{"formula": "CdGaBiTe", "sg": "R3m, no. 160", "xc": "LDA", "density of states within about 0.2 eV of the Fermi energy [states/eV per atom]": 0.035}
{"formula": "Ba4Hg", "sg": "I4/m", "xc": "r2SCAN+SOC", "density of states within about 0.2 eV of the Fermi energy [states/eV per atom]": 1.158}
{"formula": "SnSiC", "sg": "P-3m1, no. 164", "xc": "HSE12s", "remark": "doubtful", "calculated lowest direct band-gap energy E_dir [eV]": 0.302}
{"formula": "AuS", "sg": "C2/m", "case": "-2.25% biaxial strain in the (100) plane", "xc": "rev-vdW-DF2", "calculated E_g [eV]": 0.5}
{"formula": "germanium disulfide (GeS₂)", "sg": "I-42d, no. 122", "case": "+1.2% uniaxial deformation along [110]", "xc": "PBEsol", "remark": "without LO-TO splitting", "highest optical phonon frequency at Γ [cm⁻¹]": 397}
{"formula": "Hg4S2SeTe", "sg": "Cm", "xc": "r2SCAN", "cell length a [Å]": 16.07, "lattice parameter b [Å]": 4.355, "lattice parameter c [Å]": 7.471, "mass per unit volume [g/cm^3]": 7.663, "average nearest-neighbor distance [Å]": 2.606, "angle between the a and c axes of the conventional cell [°]": 117.2}
{"formula": "BaCu₂GeS₄", "sg": "P3₁21, no. 152", "case": "under 3 GPa", "measured": "BaCu2GeS4 (P3121) at ambient pressure: band gap 2.47 eV (powder)", "xc": "Hartree-Fock", "calculated lowest direct band-gap energy E_dir [eV]": 9.323}
{"formula": "Nb₂Mo₃", "sg": "I4/mmm, no. 139", "xc": "PBEsol", "cell volume per atom [A^3/atom]": 16}
{"formula": "CuSn₂GaO₄", "sg": "C2/m, no. 12", "case": "+2% uniaxial deformation along [001]", "xc": "HSE06", "remark": "without LO-TO splitting", "highest optical phonon frequency at Γ [cm⁻¹]": 644}
{"formula": "CsLiGa₂S₄", "sg": "I-4, no. 82", "xc": "r2SCAN", "cell volume per atom [A^3/atom]": 25}
{"formula": "ScCuSe2", "sg": "R-3m", "xc": "LDA", "lowest optical-branch frequency at the BZ center (negative for an imaginary mode) [cm⁻¹]": 59.22}
{"formula": "CrNb₂CN₂", "sg": "Immm, no. 71", "case": "(010) plane strained biaxially by -3%", "xc": "r2SCAN", "net magnetic moment μ [μB per atom]": 0.0}
{"formula": "CrAu₂", "sg": "Fmmm, no. 69", "xc": "HSE06", "density of states within about 0.4 eV of the Fermi energy [states/eV per atom]": 0.247, "largest local spin magnetic moment μ_spin [μB]": 4.004}
{"formula": "CuPt4Al5", "sg": "P4/m", "xc": "PBEsol", "remark": "without LO-TO splitting", "highest optical phonon frequency at Γ [cm⁻¹]": 353}
{"formula": "Hf₂GaC", "sg": "P6₃/mmc, no. 194", "xc": "HSE06", "lowest optical-branch frequency at the BZ center (negative for an imaginary mode) [cm⁻¹]": 53.64}
{"formula": "SrZrSO₆", "sg": "P312, no. 149", "xc": "HSE12s", "calculated E_g [eV]": 4.3}
{"formula": "NbWMo4", "sg": "Cmmm", "xc": "optB86b-vdW", "density of states within about 0.2 eV of the Fermi energy [states/eV per atom]": 0.511}
{"formula": "GaAl3N4", "sg": "P-4m2", "case": "-1.2% biaxial strain in the (001) plane", "xc": "r2SCAN", "strain perpendicular to the (001) plane [%]": 1.273}
{"formula": "Al₃B₂NAs₄", "sg": "R3m, no. 160", "xc": "HISS", "remark": "doubtful", "calculated lowest direct band-gap energy E_dir [eV]": 0.440}
{"formula": "In₄BAs₅", "sg": "R3m, no. 160", "xc": "rMS-RPBEl", "remark": "doubtful: it includes the strain energy of another functional's geometry", "enthalpy of formation [eV atom⁻¹]": 0.0}
{"formula": "Cu₂ZnSiS₂Te₂", "sg": "C2, no. 5", "case": "(001) plane strained biaxially by -0.75%", "xc": "r2SCAN", "lowest optical-branch frequency at the BZ center (negative for an imaginary mode) [cm⁻¹]": 67.72}
{"formula": "Ba₂CaTa₂O₈", "sg": "R-3m, no. 166", "xc": "MS-B86bl", "enthalpy of formation [eV atom⁻¹]": -2.8}
{"formula": "V₃Cr₂W₇", "sg": "Immm, no. 71", "xc": "LDA", "remark": "doubtful: it includes the strain energy of another functional's geometry", "enthalpy of formation [eV atom⁻¹]": 0.0}
{"formula": "Zr₃Ti₃CoSe₂", "sg": "P-62m, no. 189", "xc": "PBEsol+DMFT", "largest paramagnetic-state d-shell local moment at long times [μB]": 0.170, "largest instantaneous d-electron local moment [μB]": 1.625, "quasiparticle mass enhancement": 1.151}